- PtPd2NiSi4 (space group Pm): DFT (PBEsol) shortest bond length from Si to its first coordination sphere 2.346 Å, first-shell Si bond distance (max.) 2.844 Å
- CaTi2S4 (space group C2/m): DFT (PBEsol) minimum distance from Ti to any other atom 2.422 Å
- lanthanum niobate (space group P-4m2): PBE0@PBE calculated Eg 4.12 eV [measured: LaNbO4 (C2/c): optical gap 4.35 eV (from a fit that allows for excitons, at an unstated temperature, by diffuse reflectance, on a powder)]
- PbMg5S3Se3 (space group Cm), at 4 GPa: HSE06@PBE calculated Eg 2.79 eV
- AlCu3 (space group Pmm2): WC electronic density of states near the Fermi level (within about 0.2 eV) 0.281 states/eV per atom
- InGaN2 (space group R-3m): r²SCAN+rVV10 average volume per atom 11.0 Å³/atom
- Pb2FeBiO6 (space group Fm-3m), at p = 4 GPa: DFT (PBE) net magnetization 0.30 μB per atom
- lithium manganese phosphate (space group P-42c): revPBE net magnetization 0.71 μB per atom
- Hf3SSe5 (space group R3), +1% biaxial strain in the (0001) plane, other dimensions held: optB88-vdW CBM effective mass 0.54 m0
- PdCoNi6 (space group P4/mmm): DFT (PBEsol) heat of formation 0.02 eV per atom
- rutile GeO2 (space group P42/mnm): DFT (PBE) bulk elastic modulus 202 GPa [measured: bulk modulus 265 GPa (rutile, single crystal, isothermal, K' assumed 4, diamond anvil cell XRD)]
- GaTa (space group Cmmm), +1.5% strain applied along the [010] axis: DFT (PBE) lowest zone-center optical phonon frequency (negative if imaginary) 20.73 cm⁻¹
- chromium nitride (space group I4/mmm): PW91 electronic density of states near the Fermi level (within about 0.4 eV) 0.492 states/eV per atom, maximum local spin moment 2.214 Bohr magnetons [measured: CrN (phase not stated): ordered moment 2.4 μB (for Cr, 77 K)]
- Sn2HfGeN4 (space group Cm): DFT (PBE) orientationally averaged effective hole mass (harmonic average) 0.591 m0
- CoPtPd2Si4 (space group Pm): PET-OMat-S (machine-learned potential) average volume per atom 14.3 Å³/atom
- Ti2TaAl5 (space group Pmm2): DFT (PBEsol) theoretical density 5.426 g/cc, nearest-neighbor distance averaged over all atoms 2.736 Å, cell length a 3.883 Å, unit cell dimension b 4.009 Å, c-axis length 8.092 Å, mean Ta-site bond distance (CN = 12) 2.822 Å